Calculations on orthorhombic Th3Cd2C (Pmmm, No. 47) with r²SCAN yield a formation energy from the elements of -0.27 eV per atom.

Calculations on rhombohedral HfZr3OBr4 (R3m, No. 160) with r²SCAN+rVV10 yield an energy width of the hyperbolic regime of 0.00 eV, a CIELAB chroma C*_ab of 6, a CIE 1976 lightness (L*) of 64, an a* (+ red, − green) of 3, a CIELAB b* of -5 and a solar absorptance of a flat surface of 67 %.

In experiments on LiSrB3S6 (Cc), the volume is 20.75 Å³/atom (diffraction). With r²SCAN, we obtain for LiSrB3S6 (Cc) an average volume per atom of 21.1 A^3/atom.

With r²SCAN, we obtain for tetragonal Li2MoGa4 (I4/mmm, No. 139) a total magnetic moment per atom of 0.00 μB/atom.

Calculations on orthorhombic MgInBr3 (Cmcm, No. 63) with an independent-particle absorption spectrum (r²SCAN+rVV10, shifted to HSE06's gap) yield a birefringence value (Δn) at λ = 589 nm of 0.021, a 589 nm refractive index of 2.21 and a calculated energy of the absorption threshold above the fundamental gap of 0.50 eV.

Calculations on tetragonal NaIr2Si2 (I4/mmm, No. 139) with r²SCAN yield a formation energy from the elements of -0.67 eV per atom.

With r²SCAN, we obtain for K2Pd3Te4 (Fddd) a total magnetic moment per atom of 0.00 μB/atom.

Calculations on hexagonal CsHoS2 (P63/mmc, No. 194) with r²SCAN+rVV10 (remark: 4f moments left out) yield a total magnetic moment per atom of 0.00 μB/atom.

Calculations on rhombohedral Y2SiI2 (R-3m, No. 166) with rev-vdW-DF2 yield a density of 4.81 g/cm^3, a ΔE vs. competing phases of -18 meV per atom and an electronic DOS g(E_F) of 0.10 per eV per atom.

With HSE, we obtain for CsLu(CO3)2 (I-4m2) (remark: without LO-TO splitting) a highest Γ-point phonon frequency of 1597 cm⁻¹.

Calculations on LiGa2SbO6 (R3) with r²SCAN yield an average volume per atom of 10.1 A^3/atom.

With GGA-PBEsol, we obtain for LiAsP2O7 (P21) a density of 2.88 g/cm^3.

Calculations on orthorhombic Rb2MoSe4 (Pnma, No. 62) with r²SCAN, of the electrons alone, at long wavelengths yield a double refraction of 0.159 and a real part of the refractive index of 2.236.

Calculations on tetragonal Ca6SnN2Se (P4/mmm, No. 123) with HSE yield a formation energy from the elements of -1.10 eV per atom.

With r²SCAN, we obtain for trigonal CdAl2Te4 (P-3m1, No. 164) a conduction-band effective mass of 0.23 m_0.

Calculations on orthorhombic LiBaSrAu (Pmmn, No. 59) with GGA-PBEsol yield a phonon-limited resistivity along the most conductive direction at room temperature of 33.68 uOhm cm, an electrical resistivity anisotropy ratio (max/min) of 5.36, an electron-phonon resistivity at 77 K in the Ziman approximation of 10.81 uOhm cm, a phonon-limited TCR at room temperature of 0.34 % per K, a τ_Drude(300 K) of 12.2 fs and a DFT-PBEsol intraband plasma frequency of 2.89 eV.

With the Bethe-Salpeter equation (on r²SCAN's bands), we obtain for hexagonal K2GeF6 (P63mc, No. 186) (gap: G0W0) a Bethe-Salpeter binding energy E_b of the first singlet exciton of 2.660 eV, an energy offset ΔE of the lowest optically bright exciton from the lowest singlet state of 786 meV, a splitting between the lowest singlet and the first non-dark singlet of 786 meV, a total oscillator strength per unit volume of the lowest-energy bright exciton of 1.66 per nm³, a f_osc (first bright exciton, optimal polarization) of 5.0 per nm³ and a ΔE_ST of 306.7 meV.

Calculations on tetragonal NaMnFeAs2 (I-4m2, No. 119) with r²SCAN yield a density of 4.60 g/cm^3, a ΔE vs. competing phases of 47 meV per atom, a cohesive energy E_c of 3.35 eV per atom and an electronic DOS g(E_F) of 0.25 per eV per atom.

Calculations on tetragonal Ge5Te2 (P-4m2, No. 115) with r²SCAN+rVV10 yield an average volume per atom of 27.1 A^3/atom.

With r²SCAN, we obtain for cubic LiZnSb a ΔE vs. competing phases of 10 meV per atom.

With GW (G0W0 from r²SCAN), we obtain for orthorhombic ScOF (Pmn21, No. 31) a calculated E_g of 7.56 eV.

Calculations on triclinic TlC4N3 (P-1, No. 2) with DD-r²SCANH with spin-orbit coupling yield a calculated E_g of 4.95 eV.

Calculations on ilmenite-type TiSnO3 (R-3, No. 148) with r²SCAN yield an average volume per atom of 16.1 A^3/atom.

Calculations on tetragonal AgCdAl8 (P4mm, No. 99) with anisotropic Eliashberg theory in r²SCAN yield an anisotropic Migdal–Eliashberg critical temperature T_c calculated with r²SCAN of 0.6 K.

Calculations on monoclinic Na2AgRe3O12 (C2/c, No. 15) with r²SCAN+rVV10 yield a total magnetic moment per atom of 0.00 μB/atom.

With r²SCAN, we obtain for rhombohedral K2TaNbO6 (R3m, No. 160) a formation energy from the elements of -2.85 eV per atom.

Calculations on elpasolite Rb2NaScF6 with r²SCAN, of the electrons alone, at long wavelengths yield a real part of the refractive index of 1.457 and a double refraction of 0.000.

When CsICl2 (R-3m) is measured, the density is 3.86 g/cm³. With r²SCAN+rVV10, we obtain for rhombohedral CsICl2 (R-3m, No. 166) a density of 4.01 g/cm^3, a ΔE vs. competing phases of -52 meV per atom and a cohesive energy E_c of 2.60 eV per atom.

Calculations on tetragonal Rb2CdIn4As (P4mm, No. 99) with GGA-PBEsol yield a total magnetic moment per atom of 0.00 μB/atom.

Calculations on tetragonal CaNi2B2N (I4/mmm, No. 139) with r²SCAN yield a total magnetic moment per atom of 0.00 μB/atom.

With r²SCAN, we obtain for CaFe4Sb12 (Im-3) a formation energy from the elements of -0.08 eV per atom.

With r²SCAN+rVV10, we obtain for rhombohedral Sn3S2Cl2 (R-3m, No. 166) a calculated E_g of 0.60 eV.